Calculated properties

rucklidgeite (Bi2PbTe4) [R-3m]; rev-vdW-DF2; lattice parameter a: 4.471 Å; c-axis lattice parameter: 42.07 Å; crystal density: 7.768 g/cm3; mean nearest-neighbor separation: 3.153 Å; average layer-to-layer distance: 14.03 Å [experiment: a = 4.438, c = 41.775 Å (powder X-ray diffraction), density = 7.93 g/cm³ (trigonal, X-ray density)]
(111) cubic Ru2P surface [Fm-3m], t_film = 12.7 Å; r²SCAN+rVV10; mean density of states in a window of roughly ±0.2 eV centred on EF: 1.221 states/eV per atom
Bi2ScSbTe6, nanosheet; DFT-PBE; theoretical max. energy gap near EF: 0.981 eV; theoretical ε(lowest unoccupied) − ε(highest occupied): 0.981 eV
MoNi3 [Pmmn], (100) surface, 4.1 Å film; DFT-PBE; work function Φ: 4.98 eV